Compound; Space group; Method; Volume [Å³/atom]; measured
tungsten oxide (WO3); Ima2, orthorhombic; r²SCAN; 13.6; WO3 (P21/c): volume 13.22 Å³/atom (diffraction)